{"formula": "Sc2S2Te", "sg": "Immm", "xc": "r2SCAN", "length of lattice vector a [Å]": 3.914, "unit-cell parameter b [Å]": 5.092, "lattice parameter c [Å]": 12.63, "D_calc [g/cm³]": 3.715, "mean nearest-neighbour (NN) spacing [Å]": 2.637, "minimum first-shell coordination distance d_min of S [Å]": 2.569}
{"formula": "At3Lu", "sg": "Cmcm", "xc": "r2SCAN+D3(BJ)", "length of lattice vector a [Å]": 4.024, "unit-cell parameter b [Å]": 14.24, "lattice parameter c [Å]": 11.77, "D_calc [g/cm³]": 7.924, "mean nearest-neighbour (NN) spacing [Å]": 3.098, "average distance between Lu and its 6 nearest neighbours [Å]": 3.099}
{"formula": "AgBC4N4", "sg": "P-43m", "xc": "r2SCAN", "length of lattice vector a [Å]": 5.744, "D_calc [g/cm³]": 1.952, "mean nearest-neighbour (NN) spacing [Å]": 1.303, "average nearest-neighbor distance for nitrogen atoms [Å]": 1.151, "measured": "a = 5.732 Å (cubic), density = 1.964 g/cm³ (cubic, X-ray density)"}
{"formula": "AlSb", "sg": "P4_2/mnm", "case": "-1% uniaxial strain along [110]", "xc": "r2SCAN", "length of lattice vector a [Å]": 7.506, "lattice parameter c [Å]": 4.394, "D_calc [g/cm³]": 3.991, "mean nearest-neighbour (NN) spacing [Å]": 2.661, "minimum first-shell coordination distance d_min of Al [Å]": 2.659, "maximum distance from Al to its first-shell neighbors [Å]": 2.694, "measured": "unstrained AlSb (zincblende, F-43m): density = 4.22 g/cm³"}
{"formula": "Ca3Sn2PbTe6", "sg": "C2/m", "xc": "HSE06", "length of lattice vector a [Å]": 14.32, "unit-cell parameter b [Å]": 6.399, "lattice parameter c [Å]": 9.058, "D_calc [g/cm³]": 5.612, "mean nearest-neighbour (NN) spacing [Å]": 3.180, "lattice parameter β (conventional cell) [°]": 108.5}
{"formula": "GeTiV", "sg": "P4/nmm", "xc": "PBEsol", "length of lattice vector a [Å]": 3.543, "lattice parameter c [Å]": 6.998, "D_calc [g/cm³]": 6.482, "mean nearest-neighbour (NN) spacing [Å]": 2.555, "average distance between V and its 8 nearest neighbours [Å]": 2.534}
{"formula": "CdSc4Zr", "sg": "P4/mmm", "xc": "r2SCAN", "length of lattice vector a [Å]": 3.238, "lattice parameter c [Å]": 13.49, "D_calc [g/cm³]": 4.503, "mean nearest-neighbour (NN) spacing [Å]": 3.146, "average distance between Cd and its 12 nearest neighbours [Å]": 3.138}
{"formula": "HfPt2S3Se3", "sg": "Cm", "xc": "r2SCAN+D3(BJ)", "length of lattice vector a [Å]": 18.23, "unit-cell parameter b [Å]": 3.642, "lattice parameter c [Å]": 5.823, "D_calc [g/cm³]": 7.751, "mean nearest-neighbour (NN) spacing [Å]": 2.459, "lattice parameter β (conventional cell) [°]": 91.96}
{"formula": "hexagonal GaN", "case": "+1.2% uniaxial strain along [11-20]", "xc": "r2SCAN", "length of lattice vector a [Å]": 3.189, "lattice parameter c [Å]": 5.184, "D_calc [g/cm³]": 6.044, "mean nearest-neighbour (NN) spacing [Å]": 1.951, "minimum first-shell coordination distance d_min of Ga [Å]": 1.951, "maximum distance from Ga to its first-shell neighbors [Å]": 1.957, "measured": "unstrained GaN (P63mc): density = 6.09 g/cm³ (298 K); unstrained GaN (hexagonal, P63mc): a = 3.18, c = 5.17 Å (300 K)"}
{"formula": "CaF6LaNa", "sg": "P3", "case": "-3% biaxial strain in the (0001) plane", "xc": "r2SCAN", "length of lattice vector a [Å]": 5.874, "lattice parameter c [Å]": 3.855, "D_calc [g/cm³]": 4.555, "mean nearest-neighbour (NN) spacing [Å]": 2.275, "minimum first-shell coordination distance d_min of Na [Å]": 2.242, "maximum distance from Na to its first-shell neighbors [Å]": 2.282}
{"formula": "BiCuSeO", "sg": "P4/nmm", "xc": "PBEsol", "length of lattice vector a [Å]": 3.898, "lattice parameter c [Å]": 8.894, "D_calc [g/cm³]": 9.030, "mean nearest-neighbour (NN) spacing [Å]": 2.404, "minimum first-shell coordination distance d_min of Se [Å]": 2.485, "maximum distance from Se to its first-shell neighbors [Å]": 2.485, "measured": "a = 3.929, c = 8.929 Å (powder XRD), density = 8.9 g/cm³ (298 K, theoretical density from cell)"}
{"formula": "BeCd2Te4Zn", "sg": "R3m", "case": "+2% biaxial strain in the (0001) plane", "xc": "HSE06", "length of lattice vector a [Å]": 4.479, "lattice parameter c [Å]": 43.11, "D_calc [g/cm³]": 5.385, "mean nearest-neighbour (NN) spacing [Å]": 2.640, "minimum first-shell coordination distance d_min of Be [Å]": 2.417, "maximum distance from Be to its first-shell neighbors [Å]": 2.672}
{"formula": "V4CrFe", "sg": "P4/mmm", "case": "-1% biaxial strain in the (001) plane", "xc": "r2SCAN", "length of lattice vector a [Å]": 2.859, "lattice parameter c [Å]": 8.877, "D_calc [g/cm³]": 7.131, "mean nearest-neighbour (NN) spacing [Å]": 2.480, "minimum first-shell coordination distance d_min of Fe [Å]": 2.478, "maximum distance from Fe to its first-shell neighbors [Å]": 2.478}
{"formula": "GePt2SiTi2", "sg": "R3m", "xc": "r2SCAN", "length of lattice vector a [Å]": 4.177, "lattice parameter c [Å]": 20.49, "D_calc [g/cm³]": 9.439, "mean nearest-neighbour (NN) spacing [Å]": 2.537}
{"formula": "PtS2Se2Sn", "sg": "Pm", "case": "at 6 GPa", "xc": "r2SCAN+D3(BJ)", "length of lattice vector a [Å]": 5.104, "unit-cell parameter b [Å]": 3.663, "lattice parameter c [Å]": 6.301, "D_calc [g/cm³]": 7.554, "mean nearest-neighbour (NN) spacing [Å]": 2.451, "mean Pt-site bond distance (CN = 6) [Å]": 2.445}
{"formula": "Al3NiPtRh", "sg": "P3m1", "case": "-1.5% biaxial strain in the (0001) plane", "xc": "r2SCAN", "length of lattice vector a [Å]": 4.140, "lattice parameter c [Å]": 5.244, "D_calc [g/cm³]": 9.337, "mean nearest-neighbour (NN) spacing [Å]": 2.532, "minimum first-shell coordination distance d_min of Rh [Å]": 2.529, "maximum distance from Rh to its first-shell neighbors [Å]": 2.972}